First-principles data

1. monoclinic ZrO2 (P21/c): LMBJ calculated width of the largest electronic gap close to E_F 4.827 eV, calculated energy gap between occupied and unoccupied states 4.827 eV [measured: band gap = 5.5 eV]
2. Ag2Sn (C2/m), As substituting for Sn, 1 in 12: mBEEF density of states within about 0.4 eV of the Fermi energy 0.311 states/eV per atom
3. monoclinic Zn3SSe2 (010) surface (Cc), 17.6 Å thick: HISS calculated E_g^dir 3.266 eV
4. tetragonal AgCu3 (P4/nmm): LDA (remark: doubtful: it includes the strain energy of another functional's geometry) formation energy 0.1 eV/atom
5. monoclinic Y3Zn9Al2 (C2/m): r2SCAN a 13.29 Å, b-axis lattice constant 9.319 Å, c-axis length 4.222 Å
6. hexagonal LaYO3 (10-11) surface (P6/mmm), 12.1 Å thick: SevenNet-0 (machine-learned potential) surface energy 0.6 J m⁻²
7. tetragonal VRuGa (I4mm): PBEsol density of states within about 0.4 eV of the Fermi energy 0.647 states/eV per atom
8. L10 VIr (101) surface, 13.1 Å thick: r2SCAN+D3(BJ)-ATM (remark: doubtful: it includes the strain energy of another functional's geometry) surface energy 2.6 J m⁻²
9. trigonal ordered TaPtSe2.5Te1.5 (P3m1): r2SCAN+D3(BJ) a 3.694 Å, c-axis length 24.38 Å
10. tetragonal Mn3Co7 (101) surface (P4/mmm), 7.2 Å thick: PBEsol (remark: not the ground state; doubtful) surface energy 3.2 J m⁻²
11. monoclinic SrPt4P6 (C2/c): LDA calculated width of the largest electronic gap close to E_F 0.315 eV, calculated energy gap between occupied and unoccupied states 0.315 eV
12. tetragonal TaIr2Cu (I4/mmm): PET-MAD-S 1.6 (machine-learned potential) formation energy -0.5 eV/atom